Q: What does DFT (r2SCAN) give for hexagonal CsZnSb (space group P63/mmc)?
A: The volume per atom is 36.6 Å³ per atom.

Q: What does DFT (r2SCAN) give for Sc4PAsBiSb (space group P2/m)?
A: The lowest Γ-point phonon frequency excluding acoustic modes (imaginary reported as negative) is 80.04 cm^-1.

Q: What does evGW0@PBEsol give for rhombohedral ordered Ga0.25Al0.75N (space group R3m) (at 12 GPa)?
A: The calculated bandgap is 4.27 eV.
Experimentally, Ga0.25Al0.75N (alloy, wurtzite, P63mc) has a band gap of 5.25 eV (film, 300 K, deep-UV photoluminescence).

Task: estimate the hybrid DFT (HSE06) result for monoclinic BaAs2 (space group C2/c) (remark: without LO-TO splitting).
Answer: ω_max(Γ) 142 cm^-1